Simulation summary

When the neutral lithium vacancy (V_Li) in ilmenite-type LiTaO3 (space group R-3, No. 148) (relative to the pure elements, supercell of 40 atoms) is calculated with MACE-MPA-0 (machine-learned potential), the defect formation energy is 4.13 eV.
We ran DFT (LDA) on lead at the bismuth position (Pb_Bi) (next to 1 Se and 5 Te) in Bi3SbSeTe5 (space group P1, No. 1) (site fraction 1/9) (remark: doubtful: it includes the strain energy of another functional's geometry) and found that its energy of substitution is -0.01 eV.
We ran DFT-PBE on NaBiS2 (space group R-3m, No. 166) and found that its computed widest gap in the density of states around EF is 1.469 eV and its computed occupied-unoccupied gap is 1.469 eV. In experiments on NaBiS2 (alloy, Fm-3m), the band gap is 1.4 eV (nanostructure, optical absorption).
We ran DFT (LDA) on Si4GeSn3 (space group P2) and found that its enthalpy of formation is 0.12 eV per atom.